A freestanding sheet of HfS4Zr (space group C2/m) (2 layers) was studied in PBE+D3(BJ), where its electron affinity equals 5.31 eV.
Within DFT-r2SCAN, a freestanding sheet of STeW (space group R3m) (1 layer) (remark: doubtful) is found to have an electron affinity of 4.50 eV.
Within WC, a (110) film of TlI (about 15 Å thick, with In for the outermost Tl) is found to have an electron affinity of 4.15 eV.
Within HSEsol, the (100) facet of AlB2N3 (space group Imm2) (5.5 Å film) is found to have an electron affinity of 2.77 eV.
Within DFT-HSE06, a sheet of GeSb2Se2Te2 (space group R3m) (1 layer) (remark: doubtful) is found to have an electron affinity of 5.58 eV.
The (100) surface of Mg3H2Cl4 (space group I4/mmm) (3.6 Å film) was studied in PBE+D3, where its electron affinity equals 3.21 eV.
The (11-20) facet of AlAsInSb (space group P3m1) (15.3 Å film) was studied in PBEsol0, where its electron affinity equals 3.90 eV.
When O2Si (amorphous) is measured, the electron affinity is 0.9 eV (298 K). The (100) facet of rutile-type O2Si (10.6 Å film) was studied in MS2, where its electron affinity equals 3.85 eV.
Within DFT-r2SCAN, the (110) facet of zincblende CdO (9.0 Å film) is found to have an electron affinity of 5.04 eV.
Within PBE+D3(BJ), a sheet of ZnCd3Se4 (space group I-42m) (5 layers) is found to have an electron affinity of 4.82 eV.
A slab model of the (110) surface of GaP (about 10 Å thick, with As for the outermost P) was studied in PBE0@PBE, where its electron affinity equals 3.70 eV.
The (110) surface of HfSiO4 (space group I41/amd) (7.0 Å film) was studied in DFT-PBEsol, where its electron affinity equals 3.77 eV.
The (110) facet of chalcopyrite As2BeSn (15.8 Å film) was studied in DFT-PBEsol, where its electron affinity equals 4.60 eV.
The (010) facet of HfO4Ti (space group Pc) (4.9 Å film) was studied in DFT-r2SCAN, where its electron affinity equals 4.21 eV.
Within DFT-PBE, the (100) facet of GeSi (space group Pmma) (7.9 Å film, hydrogen-capped) is found to have an electron affinity of 3.32 eV.
Experiment gives OSn (P4/nmm) an electron affinity of 3.8 eV (printed film about 4 nm thick, UPS). Within HSE06@PBE, a freestanding sheet of OSn (space group Pmn2_1) (2 layers) is found to have an electron affinity of 2.96 eV.
Within DFT (LDA), a sheet of WMoTe4 (space group Pmma) (2 layers) is found to have an electron affinity of 4.04 eV.
Within vdW-DF-cx, a sheet of HfS2 is found to have an electron affinity of 5.19 eV.
Within PBE+D3(BJ), a freestanding sheet of As2Se3 (space group R-3m) (3 layers) is found to have an electron affinity of 4.67 eV.
When AlN (wurtzite, P63mc) is measured, the electron affinity is 1.9 eV (298 K). The (10-10) facet of wurtzite AlN (space group P6_3mc) (8.1 Å film) was studied in DFT-PBEsol, where its electron affinity equals 3.16 eV.
In experiments on SeSr (Fm-3m), the electron affinity is 1.77 eV (temperature dependence of conductivity and thermionic emission). Within LAK, the (110) facet of rocksalt SeSr (13.2 Å film) is found to have an electron affinity of 2.00 eV.
A (11-20) film of InGaN2 (about 8 Å thick (on the ordered crystal's own axes), with As for the outermost In) was studied in DFT-PBE, where its electron affinity equals 3.91 eV.
Within PBE+D3, the (100) surface of Mg2SnSiN4 (space group I-4) (11.8 Å film) is found to have an electron affinity of 5.11 eV.
The (11-20) facet of Cd2SeTe (space group P3m1) (4.4 Å film) was studied in PBE0@PBE, where its electron affinity equals 2.93 eV.
Within PBE0@PBE, a sheet of Sb4SeS5 (space group Cm) (1 layer) (remark: doubtful) is found to have an electron affinity of 4.37 eV.
The (0001) facet of α-quartz-type BeF2 (8.7 Å film) was studied in DFT (LDA), where its electron affinity equals 3.04 eV.
The (11-20) facet of AlILiP (space group R3m) (6.3 Å film) was studied in DFT-r2SCAN (remark: doubtful: the cells may differ in a second way, such as a distortion that only some of them made, so their differences needn't come from the stated change), where its electron affinity equals 3.31 eV.
Experimentally, CdTe (zinc blende, F-43m) has an electron affinity of 4.3 eV. Within HSE06@PBE, the (10-10) facet of wurtzite CdTe (8.1 Å film) is found to have an electron affinity of 3.76 eV.
The point defect Sn_Mg^0 in a sheet of Br6Mg2Sn (27-atom cell) was studied in PBE0@PBE, where its electron affinity equals 2.93 eV.
The (100) facet of HLaS (space group P4/nmm) (8.1 Å film) was studied in DFT-r2SCAN, where its electron affinity equals 2.68 eV.
A freestanding sheet of GeSb2SeTe3 (space group R3m) (1 layer) was studied in DFT-r2SCAN (remark: doubtful), where its electron affinity equals 4.04 eV.
Within DFT-HSE06, a freestanding sheet of Cl8MgMnZn2 is found to have an electron affinity of 3.10 eV.